DFT results

crystal  space group  case  method  result  lab value
Janus SnSSe  P3m1  at 0.5 GPa  PBE+D3(BJ)  cell parameter a 3.747 Å; lattice constant c 5.834 Å; calculated density 5.379 g/cm^3; average nearest-neighbor distance 2.640 Å; d$_{min}$(Sn–first shell) 2.611 Å; maximum first-shell Sn–neighbour separation r$_{max}$ 2.696 Å  -
Na$_3$CoNi$_4$O$_8$  C2/m  -  PBE+U  cell parameter a 10.39 Å; cell length b 5.995 Å; lattice constant c 6.078 Å; conventional unit cell angle β 123.6 degrees  -
HfV$_2$TiSi$_8$  Cm  -  DFT (r2SCAN)  cell parameter a 13.56 Å; cell length b 3.507 Å; lattice constant c 7.092 Å; calculated density 5.444 g/cm^3; average nearest-neighbor distance 2.471 Å; conventional unit cell angle β 90.00 degrees  -
TiTa$_2$Si$_6$  C222  -1% uniaxial strain along [010]  DFT (PBE)  cell parameter a 4.778 Å; cell length b 8.209 Å; lattice constant c 6.606 Å; calculated density 7.412 g/cm^3; average nearest-neighbor distance 2.572 Å; d$_{min}$(Si–first shell) 2.554 Å  -
thortveitite-type indium digermanate  C2/m  -1% uniaxial strain along [010]  DFT (PBEsol)  cell parameter a 6.680 Å; cell length b 8.780 Å; lattice constant c 4.974 Å; calculated density 5.663 g/cm^3; average nearest-neighbor distance 1.821 Å; d$_{min}$(In–first shell) 2.122 Å  In2Ge2O7 (C2/m): a = 6.647, b = 8.773, c = 4.918 Å (300 K, X-ray diffraction, on the paper's own axes)
rhombohedral lanthanum aluminium oxide  R$\bar{3}$c  -  DFT (PBE)  cell parameter a 5.411 Å; lattice constant c 13.19 Å; calculated density 6.373 g/cm^3; average nearest-neighbor distance 2.036 Å; closest interatomic contact involving aluminum 1.922 Å  a = 3.79 Å (pseudo-cubic perovskite, single crystal, pseudo-cubic lattice parameter), density = 6.51 g/cm³ (rhombohedral perovskite)
PtMoTe$_4$  P$\bar{6}$m2  +1% biaxial strain in the (0001) plane  rev-vdW-DF2  cell parameter a 3.685 Å; lattice constant c 13.12 Å; calculated density 8.626 g/cm^3; average nearest-neighbor distance 2.738 Å; d$_{min}$(Pt–first shell) 2.713 Å; maximum first-shell Pt–neighbour separation r$_{max}$ 2.713 Å  -
L10 IrMn  P4/mmm  +1.2% biaxial strain in the (110) plane  DFT (PBE)  cell parameter a 2.714 Å; lattice constant c 3.654 Å; calculated density 15.25 g/cm^3; average nearest-neighbor distance 2.635 Å; d$_{min}$(Mn–first shell) 2.635 Å; maximum first-shell Mn–neighbour separation r$_{max}$ 2.714 Å  unstrained IrMn (P4/mmm): a = 2.726, c = 3.643 Å (diffraction)
TiV$_4$Si$_3$  I4/mcm  -1.2% biaxial strain in the (001) plane  DFT (r2SCAN)  cell parameter a 9.394 Å; lattice constant c 4.726 Å; calculated density 5.350 g/cm^3; average nearest-neighbor distance 2.440 Å; d$_{min}$(Si–first shell) 2.363 Å; maximum first-shell Si–neighbour separation r$_{max}$ 2.732 Å  -
La$_2$VCo$_{16}$  R3m  -  DFT (PBE)  cell parameter a 8.410 Å; lattice constant c 12.25 Å  -
BaV$_4$P$_4$  Cmce  -  DFT (PBE)  cell parameter a 12.78 Å; cell length b 7.155 Å; lattice constant c 7.044 Å  -
Ti$_2$CoAl$_3$  P4mm  at 7.5 GPa  DFT (PBEsol)  cell parameter a 2.846 Å; lattice constant c 10.13 Å; calculated density 4.771 g/cm^3; average nearest-neighbor distance 2.556 Å; d$_{min}$(Ti–first shell) 2.693 Å; maximum first-shell Ti–neighbour separation r$_{max}$ 2.846 Å  -
magnesium thioaluminate (MgAl$_2$S$_4$)  -  2D sheet  DFT (PBEsol)  cell parameter a 3.677 Å; average nearest-neighbor distance 2.266 Å; height difference Δz between the highest and lowest atoms 9.029 Å  -
Pb3GeO4  Cm  at 3 GPa  rev-vdW-DF2  cell parameter a 4.957 Å; cell length b 4.860 Å; lattice constant c 11.08 Å; calculated density 9.435 g/cm^3; average nearest-neighbor distance 2.124 Å; avg. 1NN shell distance (Pb site) 2.453 Å  -
ZrMoCS  P$\bar{6}$m2  -  DFT (PBEsol)  cell parameter a 3.348 Å; lattice constant c 22.90 Å; calculated density 6.909 g/cm^3; average nearest-neighbor distance 2.320 Å; d$_{min}$(C–first shell) 2.141 Å; maximum first-shell C–neighbour separation r$_{max}$ 2.302 Å  -
InAlAsP  Pmm2  +2% uniaxial strain along [100]  DFT (PBE)  cell parameter a 4.190 Å; cell length b 4.136 Å; lattice constant c 5.787 Å; calculated density 4.102 g/cm^3; average nearest-neighbor distance 2.486 Å; d$_{min}$(As–first shell) 2.485 Å  -